Computed values

According to PBE+U, V4Zn2O9 (space group P1) has a maximum local spin moment of 1.880 μB.
At the PBEsol+U+SOC level, Al1 H6 Nd1 (space group R3̄m, rhombohedral) (remark: not the ground state) shows a maximum local spin moment of 2.806 μB and a maximum on-site orbital magnetic moment (absolute value) of 3.188 μB.
According to HSE06 hybrid DFT, O8 V1 W3 (space group Immm, orthorhombic) (ε_[001] = -1.2%, uniaxial) has a maximum local spin moment of 1.819 μB.
Measurements on unstrained Cu1 Mn1 O2 (triclinic, magnetically ordered, P-1) find an ordered moment of 3.05 μB (powder, for Mn, earlier neutron diffraction). At the SCAN level, Cu1 Mn1 O2 (space group P1̄, triclinic) ((001) biaxial strain, ε = -1%) shows a maximum local spin moment of 3.650 μB.